DFT results

Formula	Space group	Case	Functional	Result	lab value
WMoS2Se2	Pmm2	-	BEEF-vdW	calculated largest eigenvalue gap in the neighborhood of the Fermi level 0.694 eV; calculated highest occupied to lowest unoccupied eigenvalue gap 0.694 eV	WMoS2Se2 (alloy, P63/mmc): optical gap = 1.74 eV (nanostructure, UV-Vis absorbance)
SrCuInSe3	P21/m	-	PET-MAD-S 1.6+D3(BJ) (machine-learned potential)	E_f -1.12 eV atom⁻¹	-
MgAuSb	F-43m	(110) face, 13.7 Å thin film	r²SCAN	γ_surf 0.68 J/m^2	-
NiSi	Pmmn	-	GGA-PBEsol	atomic volume 11.3 Å^3/atom	NiSi (Pnma): volume = 12.15 Å³/atom (diffraction)
BaCu2InS4	I-42m	neutral In antisite on the Ba site (In_Ba), supercell size: 32 atoms	r²SCAN	average nearest-neighbor outward relaxation at the defect site -0.224 Å; maximum displacement of a host atom from its unrelaxed position 0.392 Å	-
La4Bi3Te	I4/mmm	Fe substituting for Bi (site 1 of 2), 1 in 12	r2SCAN+rVV10	electronic density of states near the Fermi level (within about 0.4 eV) 0.325 states/eV per atom	-
MnNiZn6	P4/mmm	-	PET-OMat-S (machine-learned potential)	modulus of rigidity (Hill average) 43.22 GPa; VRH Young's modulus 103.4 GPa; elastic constant C11 139.8 GPa; elastic constant C12 -2.63 GPa; elastic constant C13 40.23 GPa; elastic constant C33 77.75 GPa	-
Ca3IrAl3Si2	-	(10-10)-cut slab, thickness ≈ 12 Å, indices referred to the ordered cell, Mg substituted for the outermost Ca	HSE	calculated E_g 0.00 eV	-